Calculated properties

According to r2SCAN, Tb3Au3Ga8(112) surface (Immm, No. 71) has a WF of 4.0 eV.

At the r2SCAN level, Li2Mg2Ag5(10-2) surface (P-1, No. 2) shows a WF of 3.9 eV.

According to r²SCAN+rVV10, Hg3Bi4Sb2(011) surface (P-1, No. 2) has a WF of 4.2 eV.

According to r2SCAN, C40 tantalum disilicide(0001) surface has a WF of 4.2 eV. Experimentally, TaSi2 (P6422) has a work function of 4.75 eV.

According to r2SCAN, the (101) surface of NaCaPt2Ge (C2) has a WF of 3.7 eV.

At the r²SCAN+rVV10 level, Nb3Mo7(33-2) surface (C2/m, No. 12) shows a WF of 4.0 eV.

At the r2SCAN level, the (331) surface of cubic Laves phase SrPd2 (Fd-3m) shows a WF of 2.9 eV.

According to r2SCAN, the (212) surface of Fe2Al13 (P-1) has a WF of 4.2 eV.